First-principles data

zinc-blende TeZn, As substituting for Te, with 25% arsenic / LDA+U / theoretical largest eigenvalue gap in the neighborhood of the Fermi level 1.346 eV / theoretical HOMO-LUMO energy gap ΔEHL 0.000 eV; vs measured: undoped TeZn (F-43m): band gap 2.39 eV (2 K)
Ga2AlAsSb2 in Cm / PBE0 / theoretical largest eigenvalue gap in the neighborhood of the Fermi level 1.592 eV / theoretical HOMO-LUMO energy gap ΔEHL 1.592 eV
Ge3O8Si in Immm, neutral vacant O site (site 3 of 3), simulation box of 36 atoms / PBE0@PBE / theoretical largest eigenvalue gap in the neighborhood of the Fermi level 3.495 eV / theoretical HOMO-LUMO energy gap ΔEHL 3.495 eV
cubic perovskite BaO3Zr, Bi substituting for Zr, 1 of 8 replaced / vdW-DF2 / theoretical largest eigenvalue gap in the neighborhood of the Fermi level 1.401 eV / theoretical HOMO-LUMO energy gap ΔEHL 0.000 eV; vs measured: undoped BaO3Zr (cubic perovskite, Pm-3m): band gap 5.3 eV
GeO8Si2Sn in P1 / HSE06@PBE / theoretical largest eigenvalue gap in the neighborhood of the Fermi level 5.093 eV / theoretical HOMO-LUMO energy gap ΔEHL 5.093 eV
La3O6Y in Pm, F substituting for O (site 6 of 6), with 8.33% fluorine / DFT-PBEsol / theoretical largest eigenvalue gap in the neighborhood of the Fermi level 3.292 eV / theoretical HOMO-LUMO energy gap ΔEHL 0.000 eV
Ca2BiNbO6 in Amm2 / r2SCAN+rVV10 / theoretical largest eigenvalue gap in the neighborhood of the Fermi level 3.340 eV / theoretical HOMO-LUMO energy gap ΔEHL 3.340 eV
GeN2OSi in Cm, neutral vacant Si site, simulation box of 30 atoms / DFT-PBEsol / theoretical largest eigenvalue gap in the neighborhood of the Fermi level 2.232 eV / theoretical HOMO-LUMO energy gap ΔEHL 0.356 eV
GaAl3As4 in Amm2 / DFT-PBEsol / theoretical largest eigenvalue gap in the neighborhood of the Fermi level 1.075 eV / theoretical HOMO-LUMO energy gap ΔEHL 1.075 eV; vs measured: Ga0.25Al0.75As (alloy, F-43m): band gap 2.0 eV (300 K, indirect, Schottky barrier photoresponse)
Ga2InO6Sc in R3, Sn substituting for Ga (site 2 of 2), with 25% tin / DFT-HSE06 (remark: doubtful: the moment doesn't fit the electron count, so bands are partly filled on this k-mesh) / theoretical largest eigenvalue gap in the neighborhood of the Fermi level 2.637 eV / theoretical HOMO-LUMO energy gap ΔEHL 0.000 eV / total magnetic moment per cell 0.776 μ_B / maximum local spin moment 0.273 μ_B
SbTe3Tl3 in R3m, Zn substituting for Tl, with 16.7% zinc / PBE+U / theoretical largest eigenvalue gap in the neighborhood of the Fermi level 0.328 eV / theoretical HOMO-LUMO energy gap ΔEHL 0.000 eV
SSe7W4 in Pm, Bi substituting for Se (site 6 of 7), with 7.14% bismuth / PBE+D3(BJ) (remark: doubtful: the moment doesn't fit the electron count, so bands are partly filled on this k-mesh) / theoretical largest eigenvalue gap in the neighborhood of the Fermi level 0.688 eV / theoretical HOMO-LUMO energy gap ΔEHL 0.000 eV
Al2InP3 in P3m1 / DFT-r2SCAN / theoretical largest eigenvalue gap in the neighborhood of the Fermi level 1.566 eV / theoretical HOMO-LUMO energy gap ΔEHL 1.566 eV
GeS, free-standing 2D crystal / HSE06@PBE / theoretical largest eigenvalue gap in the neighborhood of the Fermi level 2.463 eV / theoretical HOMO-LUMO energy gap ΔEHL 2.463 eV
CaO2Zn in P3m1 / DFT-r2SCAN / theoretical largest eigenvalue gap in the neighborhood of the Fermi level 1.819 eV / theoretical HOMO-LUMO energy gap ΔEHL 1.819 eV
AsGa3P2 in Cm / revPBE+D3(BJ) / theoretical largest eigenvalue gap in the neighborhood of the Fermi level 1.321 eV / theoretical HOMO-LUMO energy gap ΔEHL 1.321 eV
MgN2Ti in Pnma, O substituting for N (next to 2 Mg and 3 Ti), 1 of 16 replaced / DFT-PBE / theoretical largest eigenvalue gap in the neighborhood of the Fermi level 0.928 eV / theoretical HOMO-LUMO energy gap ΔEHL 0.000 eV
GaIn3Se4 in P3m1 / HSE06@PBE / theoretical largest eigenvalue gap in the neighborhood of the Fermi level 0.992 eV / theoretical HOMO-LUMO energy gap ΔEHL 0.992 eV
cubic Rb2Te, neutral vacant Te site, simulation box of 24 atoms / B3LYP / theoretical largest eigenvalue gap in the neighborhood of the Fermi level 1.547 eV / theoretical HOMO-LUMO energy gap ΔEHL 1.370 eV; vs measured: undoped Rb2Te (phase not stated): band gap 3.3 eV
cinnabar-type HgTe, at a (0001) biaxial strain of +2.25% / PBE+D3 / theoretical largest eigenvalue gap in the neighborhood of the Fermi level 0.502 eV / theoretical HOMO-LUMO energy gap ΔEHL 0.502 eV; vs measured: unstrained HgTe (F-43m): band gap 0.0 eV (300 K)
WMoS4 in P-6m2, neutral W-on-Mo antisite, 24-atom cell / optB88-vdW / theoretical largest eigenvalue gap in the neighborhood of the Fermi level 0.792 eV / theoretical HOMO-LUMO energy gap ΔEHL 0.792 eV; vs measured: undoped WMoS4 (alloy, P63/mmc): band gap 1.4 eV (photoluminescence at ambient conditions)
GaS, neutral S vacancy in a sheet, 36-atom cell / HSE06@PBE / theoretical largest eigenvalue gap in the neighborhood of the Fermi level 1.638 eV / theoretical HOMO-LUMO energy gap ΔEHL 1.638 eV
Sc2GaN3 in I4/mmm, Zn substituting for Ga, 1 in 5 / DFT-PBEsol / theoretical largest eigenvalue gap in the neighborhood of the Fermi level 0.382 eV / theoretical HOMO-LUMO energy gap ΔEHL 0.000 eV
CHf in P6_3mc, Bi substituting for Hf (5-fold site), 1 of 16 replaced / HSEsol / theoretical largest eigenvalue gap in the neighborhood of the Fermi level 0.412 eV / theoretical HOMO-LUMO energy gap ΔEHL 0.000 eV
CuPt-type GaInP2, Cd substituting for In, 1 of 7 replaced / DFT-PBE / theoretical largest eigenvalue gap in the neighborhood of the Fermi level 0.724 eV / theoretical HOMO-LUMO energy gap ΔEHL 0.000 eV; vs measured: undoped GaInP2 (CuPt-ordered, R3m): band gap 1.8 eV (298 K, approximate, spontaneously ordered sample)
Li3FeF6 in P-31m, O substituting for F, 16.7% O / DFT-HSE06 (remark: doubtful) / theoretical largest eigenvalue gap in the neighborhood of the Fermi level 3.382 eV
S4SnTi in P-3m1, Sc substituting for Ti, 1 of 4 replaced / DFT-PBE / theoretical largest eigenvalue gap in the neighborhood of the Fermi level 0.248 eV / theoretical HOMO-LUMO energy gap ΔEHL 0.000 eV
tetragonal ClOY in P4/nmm, Ba substituting for Y, 1 of 8 replaced / DFT-PBEsol / theoretical largest eigenvalue gap in the neighborhood of the Fermi level 4.911 eV / theoretical HOMO-LUMO energy gap ΔEHL 0.000 eV
InN6Sc5 in P2/m, neutral vacant Sc site (site 2 of 3), simulation box of 24 atoms / DFT-r2SCAN (remark: doubtful: the moment doesn't fit the electron count, so bands are partly filled on this k-mesh) / theoretical largest eigenvalue gap in the neighborhood of the Fermi level 0.654 eV / theoretical HOMO-LUMO energy gap ΔEHL 0.000 eV
GeN4Si2 in Pm / PBEsol+D3 / theoretical largest eigenvalue gap in the neighborhood of the Fermi level 3.646 eV / theoretical HOMO-LUMO energy gap ΔEHL 3.646 eV
Fe3CoF8 in Cmmm, neutral H interstitial, 24-atom cell / MS2 (remark: doubtful: the moment doesn't fit the electron count, so bands are partly filled on this k-mesh) / theoretical largest eigenvalue gap in the neighborhood of the Fermi level 1.247 eV / theoretical HOMO-LUMO energy gap ΔEHL 0.000 eV
Al5GaP4Sb2 in P1, S substituting for P (site 4 of 4), 1 of 8 replaced / DFT-r2SCAN / theoretical largest eigenvalue gap in the neighborhood of the Fermi level 0.383 eV / theoretical HOMO-LUMO energy gap ΔEHL 0.000 eV